r²SCAN+D3(BJ) gives MoF6 (space group Pnma) (remark: doubtful: the pseudopotential, basis or grid may have caused an error) a volume of 13.4 A^3/atom. As measured, it has a volume of 14.84 Å³/atom (diffraction).
LDA gives trigonal Ir-Cu-Al compound Ir₂Cu₃Al₃ (space group P3m1) ((0001) plane strained biaxially by +1%) a volume of 14.0 A^3/atom.
r2SCAN predicts that tetragonal uranium platinum germanide UPt₂Ge₂ (space group P4/nmm) has a DOS within ~0.2 eV of EF of 0.774 states/eV per atom, a spin polarization around the Fermi energy of 30.22 % and a maximum spin magnetic moment on a single atom of 2.363 Bohr magnetons.
HISS predicts that orthorhombic TaMoRuCo₄Rh (space group Amm2) (under uniaxial strain of -1.5% in the [100] direction) has a DOS within ~0.2 eV of EF of 0.346 states/eV per atom.
r2SCAN gives AuCuSe (space group Cmcm) (on the lattice of AuCuS) a mean NN distance of 2.356 angstrom and an average distance from the Se site to its 5 nearest neighbors of 2.371 angstrom.
HSE06 gives orthorhombic hafnium zirconium titanium nitride Hf₂ZrTiN₄ (space group Pmmm) a formation energy per atom of -1.78 eV/atom.
MACE-MPA-0 (machine-learned potential) predicts that monoclinic Cd₂SnGeP₃As (space group Pm) has a transverse elastic wave velocity in the polycrystal of 1.757 km s⁻¹ and a Debye characteristic temperature from elastic data of 199.5 K.
PBEsol gives trigonal lanthanum lutetium oxide LaLuO₃ (space group P3m1) ((112̄0) plane strained biaxially by +1.6%) (remark: doubtful) an electron effective mass of 1.10 m_0.